{"formula": "MgO₆Ta₂", "sg": "C2/m", "xc": "DFT (PBEsol)", "theoretical density [g/cm3]": 7.214, "average nearest-neighbor distance ⟨d_NN⟩ [angstrom]": 1.884, "unit-cell parameter a [angstrom]": 9.832, "lattice constant b [angstrom]": 3.753, "lattice parameter c [angstrom]": 6.675, "conventional unit-cell parameter β [°]": 115.7}
{"formula": "ordered Hf₀.₇₅Ti₀.₂₅C", "sg": "P4/mmm", "xc": "r2SCAN meta-GGA", "basal-plane ρ_e-ph at room temperature [μΩ cm]": 20.51, "300 K lattice-scattering resistivity along c [μΩ cm]": 16.93, "total EPC strength λ": 0.228, "electron mean free path at room temperature [nm]": 17.80}
{"formula": "LuPd", "sg": "P21/m", "xc": "optB86b-vdW", "theoretical energy band gap [eV]": 0.00}
{"formula": "WGe5C6", "sg": "C222", "xc": "r2SCAN meta-GGA", "theoretical density [g/cm3]": 6.922, "average nearest-neighbor distance ⟨d_NN⟩ [angstrom]": 1.999, "unit-cell parameter a [angstrom]": 4.604, "lattice constant b [angstrom]": 13.98, "lattice parameter c [angstrom]": 4.615, "average Ge-site bond length (4 nearest neighbors) [angstrom]": 2.001}
{"formula": "CuHfIr₂", "sg": "P4/mmm", "xc": "DFT-LDA", "remark": "without LO-TO splitting", "highest optical phonon frequency at Γ [cm^-1]": 210}
{"formula": "Pt₃SSe₂Te₃", "sg": "P3m1", "case": "+1% uniaxial strain along [1-100]", "xc": "r2SCAN+D3(BJ)", "unit-cell parameter a [angstrom]": 3.897, "lattice parameter c [angstrom]": 15.37, "theoretical density [g/cm3]": 9.569, "average nearest-neighbor distance ⟨d_NN⟩ [angstrom]": 2.580, "minimum first-shell distance around Te [angstrom]": 2.624, "first-shell Te bond distance (max.) [angstrom]": 2.646}
{"formula": "eta-Mn3N2", "sg": "I4/mmm", "case": "-2.4% uniaxial strain along [001], other dimensions held", "xc": "DFT-LDA", "magnetic moment [μB/atom]": 0.00}
{"formula": "ordered In₀.₂₅Ga₀.₇₅P₀.₂₅Sb₀.₇₅", "sg": "P3m1", "case": "-3% uniaxial strain along [1-100]", "xc": "DFT (PBEsol)", "cell volume per atom [Å³/atom]": 27.4}
{"formula": "H₂ILu", "sg": "R-3m", "xc": "HSE06+D3(BJ)", "lowest zone-center optical phonon frequency (negative if imaginary) [cm^-1]": 41.22}
{"formula": "ordered Sc₀.₅In₀.₅N", "sg": "I4₁/amd", "case": "at 2.5 GPa", "xc": "r2SCAN meta-GGA", "remark": "without LO-TO splitting", "highest optical phonon frequency at Γ [cm^-1]": 531}
{"formula": "AuAg2", "sg": "Immm", "xc": "r2SCAN meta-GGA", "unit-cell parameter a [angstrom]": 2.880, "lattice constant b [angstrom]": 4.145, "lattice parameter c [angstrom]": 8.728, "theoretical density [g/cm3]": 13.15, "average nearest-neighbor distance ⟨d_NN⟩ [angstrom]": 2.880}
{"formula": "In₃Ni₂Zr", "sg": "P6/mmm", "xc": "PET-OMat-S (machine-learned potential)", "bulk modulus K [GPa]": 109}
{"formula": "zincblende AlN", "case": "+2% biaxial strain in the (001) plane", "xc": "SCAN", "strain energy [meV atom⁻¹]": 7.684, "average in-plane stress (tensile positive) [GPa]": 5.784}
{"formula": "ordered Cs₀.₅Rb₀.₅CdP", "sg": "P4mm", "xc": "HSE06 hybrid DFT", "remark": "without LO-TO splitting", "highest optical phonon frequency at Γ [cm^-1]": 247}
{"formula": "AuGaV", "sg": "P-62m", "case": "on the lattice of VIrGa", "xc": "r2SCAN meta-GGA", "average nearest-neighbor distance ⟨d_NN⟩ [angstrom]": 2.565, "average Au-site bond length (11 nearest neighbors) [angstrom]": 2.654}
{"formula": "ordered In₀.₅Ga₀.₂₅Al₀.₂₅P", "sg": "Pmm2", "xc": "r2SCAN meta-GGA", "lowest zone-center optical phonon frequency (negative if imaginary) [cm^-1]": 62.35, "κ_l,avg (300 K) [W m⁻¹ K⁻¹]": 30.80, "κ_l,avg (300 K, no isotope scattering) [W m⁻¹ K⁻¹]": 31.19}
{"formula": "ClLaSe", "sg": "Pmmn", "xc": "DFT-LDA", "lowest zone-center optical phonon frequency (negative if imaginary) [cm^-1]": 54.63}
{"formula": "Ba₂O₆WZn", "sg": "Fm-3m", "case": "+1.2% biaxial strain in the (110) plane", "xc": "DFT (PBEsol)", "remark": "without LO-TO splitting", "highest optical phonon frequency at Γ [cm^-1]": 796, "expt.": "unstrained Ba2O6WZn (Fm-3m): highest zone-centre phonon = 822 cm⁻¹ (powder, Raman)"}
{"formula": "Ag₈Au₂InSn", "sg": "Cm", "xc": "optB88-vdW", "cell volume per atom [Å³/atom]": 18.9}
{"formula": "AuMgPtSc", "sg": "F-43m", "xc": "rSCAN", "remark": "doubtful: it includes the strain energy of another functional's geometry", "ΔE_f [eV per atom]": -0.95}
{"formula": "PPd₅Zn", "sg": "P4/mmm", "xc": "r2SCAN meta-GGA", "remark": "without LO-TO splitting", "highest optical phonon frequency at Γ [cm^-1]": 321}
{"formula": "FeMo₃V₄", "sg": "Fmmm", "xc": "r2SCAN+rVV10", "cell volume per atom [Å³/atom]": 13.6}
{"formula": "PdPt₅Ta₄", "sg": "Amm2", "xc": "vdW-DF2", "ΔE_f [eV per atom]": -0.53}
{"formula": "Y6Zn3AlGa2", "sg": "Immm", "case": "+1.2% uniaxial strain along [001]", "xc": "DFT (PBEsol)", "cell volume per atom [Å³/atom]": 22.2}